Computed values

Nd2Pd2Ag (P4/mbm) by r2SCAN (remark: 4f moments left out) => net magnetic moment 0.00 μB per atom
LiNd2S3 (C2/m) by r2SCAN (remark: 4f moments left out) => net magnetic moment 0.00 μB per atom
padmaite (PdBiSe) by PBEsol => net magnetic moment 0.00 μB per atom
MoPt2-type Pt₂V (Immm, #71) by r2SCAN => net magnetic moment 0.00 μB per atom
ScY₃O₆ (Ia3̄, #206) by r²SCAN+rVV10 => net magnetic moment 0.00 μB per atom
Ga₄SrO₇ (C2/c, #15) by r2SCAN => net magnetic moment 0.00 μB per atom
NiNb₄Ge (P4/mcc, #124) by r²SCAN+rVV10 => net magnetic moment 0.00 μB per atom
CuAu-type PtNi by r²SCAN+rVV10 => net magnetic moment 0.64 μB per atom [experiment: PtNi (disordered, Fm-3m): saturation moment per atom = 0.25 μB (disordered, vibrating sample magnetometer)]
Sc₅AsSe₄ (I4/m, #87) by r2SCAN => net magnetic moment 0.00 μB per atom
ZrCe₄Ba₅O₁₅ (C2/m, #12) by HSE06 => net magnetic moment 0.00 μB per atom
VCu₃O₆ (Cmc2₁, #36) by r²SCAN+U => net magnetic moment 0.00 μB per atom
Bi₁₂O₂₀P (I23, #197) by r2SCAN => net magnetic moment 0.00 μB per atom
CaCdO2 (Pmma) by HSE06 => net magnetic moment 0.00 μB per atom
CoHfGe (Pnma, #62) by r2SCAN => net magnetic moment 0.31 μB per atom
AlIrU (P6̄2m, #189) by r2SCAN => net magnetic moment 0.00 μB per atom [experiment: saturation moment per atom = 0.32 μB (magnetization)]
SrSbO₂Cl (Cmcm, #63) by rev-vdW-DF2 => net magnetic moment 0.00 μB per atom
Bi7Ti4NbO21 (C2) by r²SCAN+rVV10 => net magnetic moment 0.00 μB per atom
InScO₃ (R3̄, #148) by r2SCAN => net magnetic moment 0.00 μB per atom
CdCu₂SiTe₃S (Cm, #8) by r²SCANh => net magnetic moment 0.00 μB per atom
TiCo₂Ge (F4̄3m, #216) by r2SCAN => net magnetic moment 0.00 μB per atom [experiment: TiCo2Ge (phase not stated): saturation moment per atom = 0.485 μB (at 4.2 or 5 K)]
SrY2Si3O10 (P-1) by r2SCAN => net magnetic moment 0.00 μB per atom
Co₄Y₃ (C2/m, #12) by r2SCAN => net magnetic moment 0.00 μB per atom
η-carbide-type Zn₃Ti₃O by r2SCAN => net magnetic moment 0.00 μB per atom
Co₄YB (P6/mmm, #191) by r2SCAN (remark: the magnetic order is undecided) => net magnetic moment 0.80 μB per atom [experiment: saturation moment per atom = 0.442 μB (CeCo4B type, 4.2 K)]
Ca3CrSe5 (P63/mcm) by r2SCAN => net magnetic moment 0.00 μB per atom
KLiP2O6 (C2/c) by r2SCAN => net magnetic moment 0.00 μB per atom
Ca₃SbCl₃ (Pm3̄m, #221) by HSE06 => net magnetic moment 0.00 μB per atom
orthorhombic lanthanum scandium oxide by r2SCAN => net magnetic moment 0.00 μB per atom
Rb2SiP2 (Ibam) by r²SCAN+rVV10 => net magnetic moment 0.00 μB per atom
hexagonal digallium trisulfide by r²SCANh => net magnetic moment 0.00 μB per atom
zirconium monoboride (R3̄m, #166) by optB86b-vdW => net magnetic moment 0.00 μB per atom
β-divanadium pentoxide by r²SCAN+rVV10 => net magnetic moment 0.00 μB per atom